WAlB MAB phase
functional: DFT (PBEsol)
remark: without LO-TO splitting
maximum zone-center phonon frequency (no LO-TO splitting): 750 cm-1

B2 MgY (Pm-3m)
functional: DFT (PBE)
DOS near EF (about ±0.2 eV): 1.257 states/eV per atom
Fermi-surface average of vF: 2.956 10⁵ m/s
ħω_p (directional average): 3.859 eV
direction-averaged ρλ: 11.42 10⁻¹⁶ Ω m²

Al1 B1 N1 Sb1 (R3m, No. 160)
functional: PET-OMAD-S (machine-learned potential)
elastic stiffness constant C44: 44.18 GPa
ν (Hill average): 0.266
speed of sound (longitudinal, polycrystalline): 6.528 km/s
polycrystalline transverse sound velocity: 3.687 km/s
Debye temperature derived from elastic moduli: 502.0 K

ordered Rb0.25Li0.75I (Pm-3m, No. 221)
functional: PET-OMAD-S (machine-learned potential)
ΔEf: -1.25 eV atom⁻¹

B2 Ti1 (P6/mmm, No. 191), using the ZrB2 cell parameters
functional: DFT (PBE)
DOS near EF (about ±0.2 eV): 0.157 states/eV per atom
Fermi-surface average of vF: 4.382 10⁵ m/s

Te2 Tl1 Y1 (R-3m, No. 166)
functional: DFT (PBEsol)
elastic stiffness constant C33: 59.63 GPa
elastic stiffness constant C44: 31.33 GPa
ν (Hill average): 0.248
speed of sound (longitudinal, polycrystalline): 3.059 km/s
polycrystalline transverse sound velocity: 1.771 km/s
Debye temperature derived from elastic moduli: 182.5 K

cubic GaP, under an applied pressure of 1.5 GPa
functional: DFT (PBEsol)
mh* (harmonic average over directions): 0.213 m₀
experiment: GaP (F-43m) at ambient pressure: hole mass = 0.6 m_e (single value)

full-Heusler ScPd2Sn
functional: DFT (PBEsol)
elastic stiffness constant C44: 68.05 GPa
ν (Hill average): 0.385

Be (P6_3/mmc, No. 194), under an applied pressure of 1.5 GPa
functional: r2SCAN+D4
average volume per atom: 7.8 Å³/atom
experiment: Be (P63/mmc) at ambient pressure: volume = 8.11 Å³/atom (diffraction)

rutile MgF2 (P4_2/mnm, No. 136), under an applied pressure of 6 GPa
functional: DFT (PBEsol)
mh* (harmonic average over directions): 2.805 m₀

Mg2 O3 Zn1 (I4/mmm, No. 139), (001)-plane biaxial strain: +0.75%
functional: DFT (PBEsol)
mh* (harmonic average over directions): 0.850 m₀
isotropic shear modulus μ (Hill approximation): 101.5 GPa
E_VRH: 251.6 GPa
elastic stiffness constant C11: 297.7 GPa
elastic stiffness constant C12: 59.76 GPa

NbRe2 (I4/mmm)
functional: DFT (r2SCAN)
average volume per atom: 15.8 Å³/atom

cubic AlAs, (110) in-plane biaxial strain of -2.4%, no out-of-plane cell relaxation
functional: WC
mh* (harmonic average over directions): 0.248 m₀

cooperite (PtS)
functional: DFT (PBEsol)
elastic stiffness constant C33: 327.6 GPa
elastic stiffness constant C44: 28.37 GPa
ν (Hill average): 0.395
speed of sound (longitudinal, polycrystalline): 4.347 km/s
polycrystalline transverse sound velocity: 1.813 km/s
Debye temperature derived from elastic moduli: 231.8 K

C1 Nb2 (P-3m1, No. 164)
functional: DFT (r2SCAN)
ρ0 × λ (∥ c): 22.60 10⁻¹⁶ Ω m²

Al2PAs (P3m1), -2.4% biaxial strain in the (11-20) plane
functional: DFT (PBE)
average volume per atom: 21.5 Å³/atom